DFT (r2SCAN) gives Mo3Si4C7 (#160) (at 5 GPa) (remark: doubtful: the average over energy may be far from the value at the Fermi level itself, and can even change the other way) a density of states within about 0.4 eV of the Fermi level of 0.338 states/eV per atom.
N12 gives C14H12N2Se4 (#2) a density of states within about 0.4 eV of the Fermi level of 0.104 states/eV per atom.
TM predicts that ZrP12 (#225) has a density of states within about 0.4 eV of the Fermi level of 0.835 states/eV per atom.
DFT-PBEsol predicts that TaNb6Co6 (#166) (+1.5% biaxial strain in the (10-10) plane) has a density of states within about 0.4 eV of the Fermi level of 1.114 states/eV per atom, an energy relative to the unstrained cell of 7.977 meV/atom and a mean in-plane stress, positive in tension of 6.254 GPa.
DFT-PBEsol predicts that Cr4GaTe4Se4 (#216) (on the lattice of Mo4GaTe4Se4) has a density of states within about 0.4 eV of the Fermi level of 0.572 states/eV per atom, a spin polarisation near the Fermi level of -22.60 % and a largest spin moment on one atom of 0.293 μB.
Experiment gives Sr2Fe2O5 (Pnma) an ordered moment of 4.5 μB (for Fe, 77 K). DFT (r2SCAN) predicts that Sr2Fe2O5 (Pbcm) has a density of states within about 0.4 eV of the Fermi level of 0.173 states/eV per atom, a spin polarisation near the Fermi level of -62.87 % and a largest spin moment on one atom of 3.806 μB.
Measurements on UPdAs2 (P4/nmm) find an ordered moment of 1.69 μB (for U, at 8.7 K, by neutron diffraction). PBEsol+SOC gives UPdAs2 (#129) a density of states within about 0.4 eV of the Fermi level of 1.273 states/eV per atom, a largest spin moment on one atom of 1.065 μB and a largest orbital moment on one atom, in size of 1.742 μB.
DFT-PBEsol predicts that Nb3Ru6AlNi2 (#71) (on the lattice of Nb3Ru6Ti2Al) has a density of states within about 0.4 eV of the Fermi level of 1.171 states/eV per atom.
optB86b-vdW gives Ta3Co4Ge4 (#71) a density of states within about 0.4 eV of the Fermi level of 0.597 states/eV per atom.
DFT (r2SCAN) predicts that Ba6ScPbO2 (#123) (P4/mmm order with 33% unlike pairs) has a density of states within about 0.4 eV of the Fermi level of 1.020 states/eV per atom and an energy relative to the Fm-3m order of -14.72 meV/atom.
r2SCAN+rVV10 gives Li14MnCuO9 (#143) (remark: doubtful: the run may have ended in a false, metastable or unconverged electronic or spin state) a density of states within about 0.4 eV of the Fermi level of 0.292 states/eV per atom, a spin polarisation near the Fermi level of -5.68 % and a largest spin moment on one atom of 3.600 μB.
DFT-PBEsol predicts that AgAlS2 (silver aluminum disulfide) (#38) has a density of states within about 0.4 eV of the Fermi level of 0.117 states/eV per atom.